{"formula": "PbSnO3", "sg": "R-3", "case": "(11-20) surface, 5.5 Å film", "experiment": "bulk PbSnO3 (Fd-3m): band gap 2.8 eV (powder, UV-vis diffuse reflectance)", "xc": "DFT-r2SCAN", "calculated bandgap energy [eV]": 3.2}
{"formula": "InGa3Te2S2", "sg": "Cm", "xc": "DFT (LDA)", "calculated bandgap energy [eV]": 0.0}
{"formula": "Cd4ZnS4Se", "sg": "Imm2, no. 44", "xc": "HISS+SOC", "calculated bandgap energy [eV]": 2.3}
{"formula": "MgScZn3", "sg": "Cmcm, no. 63", "xc": "DFT-HSE06", "calculated bandgap energy [eV]": 0.0}
{"formula": "AlB2-type BaGa2", "case": "(11-20) surface, 17.5 Å slab", "xc": "DFT-HSE06", "calculated bandgap energy [eV]": 0.0}
{"formula": "GaAl2P3", "sg": "Cmc2_1, no. 36", "case": "(010) surface, 10.0 Å slab", "xc": "SCAN", "calculated bandgap energy [eV]": 2.1}
{"formula": "BaMgH4", "sg": "Cmcm, no. 63", "case": "(110) surface, 11.8 Å slab", "xc": "DFT-HSE06", "calculated bandgap energy [eV]": 3.0}
{"formula": "Sc2CuS", "sg": "Cmcm, no. 63", "xc": "DFT-HSE06", "calculated bandgap energy [eV]": 0.0}
{"formula": "Ti3W", "sg": "Cmcm, no. 63", "case": "(001) surface, 8.8 Å slab", "xc": "DFT-HSE06", "calculated bandgap energy [eV]": 0.0}
{"formula": "BaPd2Au", "sg": "R-3m, no. 166", "xc": "DFT-HSE06", "calculated bandgap energy [eV]": 0.0}
{"formula": "Y3NiIn5", "sg": "P-62m, no. 189", "case": "(10-10) surface, 12.8 Å slab", "xc": "DFT-HSE06", "calculated bandgap energy [eV]": 0.0}
{"formula": "In8AsP2Sb5", "sg": "Cm, no. 8", "xc": "HSEsol", "calculated bandgap energy [eV]": 0.0}
{"formula": "Al2InB3P3Sb3", "sg": "P31m, no. 157", "xc": "DFT-HSE06", "calculated bandgap energy [eV]": 1.2}
{"formula": "Ca2ZnO3", "sg": "Cmc2_1, no. 36", "case": "(100) surface, 11.2 Å slab", "xc": "r²SCAN+D3(BJ)", "calculated bandgap energy [eV]": 2.3}
{"formula": "CaPd2InGa", "sg": "P4/nmm, no. 129", "case": "(100) surface, 6.5 Å slab", "xc": "HSEsol", "calculated bandgap energy [eV]": 0.0}
{"formula": "HfVS2Se2", "sg": "Pm", "xc": "HSE06+D3(BJ)", "calculated bandgap energy [eV]": 0.0}
{"formula": "Y2Ni2Te", "sg": "P-6m2", "case": "(11-20) surface, 6.0 Å film", "xc": "HSE03", "calculated bandgap energy [eV]": 0.0}
{"formula": "VSnS4", "sg": "Imma, no. 74", "case": "(110) surface, 7.4 Å slab", "xc": "DFT-PBEsol", "calculated bandgap energy [eV]": 0.0}
{"formula": "HfTe5", "sg": "Cm, no. 8", "case": "two-dimensional (2D) nanosheet, 1-layer slab", "experiment": "bulk HfTe5 (Cmcm): band gap 0.02 eV (single crystal, Arrhenius fit of resistance)", "xc": "HSE06+D3", "calculated bandgap energy [eV]": 0.8}
{"formula": "AgSb2Te4", "sg": "R-3m, no. 166", "case": "two-dimensional (2D) nanosheet, 2 layers thick", "xc": "rVV10", "calculated bandgap energy [eV]": 0.0}
{"formula": "WRhNi2", "sg": "P4/mmm, no. 123", "xc": "HISS", "calculated bandgap energy [eV]": 0.0}
{"formula": "NaBGeO4", "sg": "I-4, no. 82", "case": "(100) surface, 7.2 Å slab", "xc": "LAK", "calculated bandgap energy [eV]": 3.5}
{"formula": "ZnS", "sg": "C222, no. 21", "experiment": "ZnS (phase not stated): band gap 3.68 eV (300 K, direct)", "xc": "HSE06+D3(BJ)", "calculated bandgap energy [eV]": 2.5}
{"formula": "GaSc2Al2N5", "sg": "C2/m, no. 12", "xc": "SCAN", "calculated bandgap energy [eV]": 1.7}